Computed values

Q: What does GGA-PBEsol give for the titanium indium gallium selenide Ti6InGaSe (space group F-43m)?
A: The arithmetic mean of the Voigt and Reuss shear moduli is 41.98 GPa, the Young's modulus E in the Hill approximation is 111.9 GPa, the highest Γ-point phonon frequency of the simulation cell is 385.7 cm⁻¹, the mixing enthalpy with respect to Fm-3m Ti6Ga2Se and Fm-3m Ti6In2Se is 5.284 meV per atom, the ν_H is 0.332 and the aggregate compressional wave velocity V_P is 5.415 km/s.

Q: What does PBEsol+D3(BJ) give for Se substituting for O (site 2 of 2) in BiPO4 (space group Cmcm) (6.25% Se)?
A: The calculated largest E_g near the Fermi energy is 3.207 eV and the calculated energy gap between occupied and unoccupied states is 3.207 eV.
In the lab, undoped BiPO4 (P21/c) shows a band gap of 4.49 eV (powder, diffuse reflectance).

Q: What does GGA-PBEsol give for a (100) slab of ordered Mg0.5Zn0.5O (space group Pmma) (10.6 Å film)?
A: The VBM depth below vacuum is 5.20 eV.

Q: What does r²SCAN give for a neutral copper interstitial defect (Cu_{i}) in ordered Sn0.5Si3.5Ge3C (space group Imm2) (32-atom cell)?
A: The density of states N(E) averaged over approximately E_F ± 0.4 eV is 0.185 states/eV per atom.

Q: What does r²SCAN give for Cd4P7Te (space group P1) (far pair)?
A: The calculated largest E_g near the Fermi energy is 0.405 eV and the calculated energy gap between occupied and unoccupied states is 0.405 eV.

Q: What does HSE06 give for the (010) surface of Y3C (space group Immm) (7.4 Å film) (remark: doubtful: it includes the strain energy of another functional's geometry)?
A: The surface formation energy is 0.82 J/m^2.

Q: What does GGA-PBEsol give for a (100) slab of magnesium lanthanum rhodium germanide MgLaRhGe2 (space group I-4m2) (6.2 Å film)?
A: The surface formation energy is 1.45 J/m^2.

Q: What does GGA-PBEsol give for a (101) slab of Nb-Cr-Fe compound Nb5Cr4Fe (space group P4/mmm) (9.0 Å film) (remark: doubtful)?
A: The work function Φ is 3.79 eV.

Task: estimate the GGA-PBEsol result for a (11-20) slab of Ba-Pt-Al compound Ba2Pt2Al (space group R-3m) (4.4 Å film).
Answer: calculated E_g 0.00 eV

Task: estimate the GGA-PBEsol result for ordered Sn0.5Si0.5O2 (space group Cc).
Answer: electron effective mass m* 0.54 m₀

Task: estimate the PET-MAD-S 1.6 (machine-learned potential) result for ordered Ba0.5Sr0.25Ca0.25Se0.25S0.75 (space group Pm).
Answer: volume per atom 29.9 Å³/atom

Task: estimate the HISS result for the (010) surface of Pd5Au2Zn2 (space group C2/m) (6.0 Å film).
Answer: work function Φ 4.84 eV